How well do first-principles methods describe CuCrS2 (R3m)?

Curie-Weiss temperature. Calculations give 85 K with r²SCAN. Experiment gives -118.5 K (for Cr, from the magnetic susceptibility, on a powder).

Lattice constant c. Calculations give 18.12 Å with PBEsol, 18.38 Å with PBE and 18.34 Å with r²SCAN. Experiment gives 18.697 Å (synchrotron powder diffraction).

Lattice thermal conductivity at 300 K. Calculations give 2.7 W/(m K) with r²SCAN. Measurements give 1.1 W/(m K) (thermal conductivity, polycrystal, 295 K, less the electrons' part, light flash diffusivity with Dulong-Petit heat capacity).